DFT results

compound; space group; case; measured; functional; remark; result
tantalum nickel antimonide TaNi6Sb; P4/mmm; -; -; HSE06 hybrid DFT; -; "DOS within ~0.2 eV of EF 0.527 states/eV per atom; elastic stiffness constant C11 266.5 GPa; elastic stiffness constant C12 191.8 GPa; elastic stiffness constant C13 161.9 GPa; elastic stiffness constant C33 270.4 GPa; elastic stiffness constant C44 -2.20 GPa"
Nb4W5 intermetallic; P-3m1; -; -; r2SCAN meta-GGA; -; "DOS within ~0.2 eV of EF 0.544 states/eV per atom; G_VRH 92.42 GPa; Hill Young's modulus EH 246.7 GPa; elastic stiffness constant C11 366.8 GPa; elastic stiffness constant C12 194.2 GPa; elastic stiffness constant C13 189.7 GPa"
PdAu2Sn4 intermetallic; R-3m; -; -; vdW-DF-C09; -; DOS within ~0.2 eV of EF 0.424 states/eV per atom
AuCu intermetallic; Pm-3m; -; -; HSE06 hybrid DFT; -; "DOS within ~0.2 eV of EF 0.227 states/eV per atom; mean magnitude of the group velocity on the Fermi surface 15.71 10⁵ m/s"
Ni3Mg intermetallic; I4/mmm; -; -; DFT (PBEsol); doubtful: the average over energy may be far from the value at the Fermi level itself, and can even change the other way; DOS within ~0.2 eV of EF 1.236 states/eV per atom
MnCoFe2Ni2 intermetallic; P2/m; -; -; PBEsol+SOC; -; "DOS within ~0.2 eV of EF 1.270 states/eV per atom; maximum local spin moment 2.221 μB; magnitude of the largest atomic orbital magnetic moment 0.043 μB"
Ag3Pd2Sn intermetallic; C2; -; -; TM; -; DOS within ~0.2 eV of EF 0.351 states/eV per atom
strontium magnesium germanide SrMg4Ge3; P4/mmm; -; -; r2SCAN meta-GGA; -; "DOS within ~0.2 eV of EF 0.114 states/eV per atom; G_VRH 42.85 GPa; Hill Young's modulus EH 101.4 GPa; elastic stiffness constant C11 117.6 GPa; elastic stiffness constant C12 15.48 GPa; elastic stiffness constant C13 26.10 GPa"
barium lanthanum iron oxide BaLaFeO4; I4mm; -; -; SCAN; -; "DOS within ~0.2 eV of EF 0.224 states/eV per atom; spin polarization P close to the Fermi level -74.43 %; maximum local spin moment 3.952 μB"
copper indium antimonide Cu3In2Sb; P4/mmm; -; -; OFR2; -; DOS within ~0.2 eV of EF 0.357 states/eV per atom
indium manganese vanadium chloride InMnVCl6; P312; -; -; mBEEF; -; "DOS within ~0.2 eV of EF 0.505 states/eV per atom; spin polarization P close to the Fermi level 99.91 %; maximum local spin moment 4.522 μB"
manganese aluminum boride MAB phase; -; -; ordered moment 0.71 μB (for Mn, at 1.6 K, by neutron diffraction); rVV10; -; "DOS within ~0.2 eV of EF 0.516 states/eV per atom; spin polarization P close to the Fermi level 18.02 %; maximum local spin moment 0.358 μB"
samarium chromium silicide SmCr2Si2; I4/mmm; -; -; TASK; -; "DOS within ~0.2 eV of EF 1.183 states/eV per atom; maximum local spin moment 5.202 μB"
MnP-type molybdenum monoarsenide; -; -; -; r2SCAN meta-GGA; -; DOS within ~0.2 eV of EF 0.539 states/eV per atom
Ni3AgCuGa3; Pmm2; -0.75% biaxial strain in the (100) plane; -; DFT (PBEsol); -; "DOS within ~0.2 eV of EF 0.480 states/eV per atom; energy difference ΔE with respect to the unstrained lattice 0.946 meV/atom; mean in-plane stress (negative in compression) -1.516 GPa"
Hf2OBr5; I4/mmm; -; -; r2SCAN meta-GGA; -; DOS within ~0.2 eV of EF 0.339 states/eV per atom
LaYCu4Si4; Cmmm; -; -; mBEEF; -; DOS within ~0.2 eV of EF 0.239 states/eV per atom
LaFeSn2 intermetallic; Cmcm; -; -; DFT (PBEsol); -; "DOS within ~0.2 eV of EF 1.134 states/eV per atom; spin polarization P close to the Fermi level -55.36 %; maximum local spin moment 1.496 μB"
MgZrAg intermetallic; P4/nmm; -; -; TPSS; -; DOS within ~0.2 eV of EF 0.391 states/eV per atom
PdAl3Bi3; I4mm; -; -; DFT-LDA; doubtful; DOS within ~0.2 eV of EF 0.525 states/eV per atom
Sn2GePb; I-42d; +1.5% uniaxial strain along [001], other dimensions held; -; TM; -; DOS within ~0.2 eV of EF 0.109 states/eV per atom
PtAuIn3 intermetallic; P2/m; -; -; DFT (PBEsol); -; DOS within ~0.2 eV of EF 0.287 states/eV per atom
hafnium zirconium tantalum sulfide HfZrTaS6; Cm; -; -; HISS; -; DOS within ~0.2 eV of EF 0.222 states/eV per atom
SrCoCu4 intermetallic; P-6m2; -; -; GAM; -; "DOS within ~0.2 eV of EF 0.993 states/eV per atom; spin polarization P close to the Fermi level -68.25 %; maximum local spin moment 1.591 μB"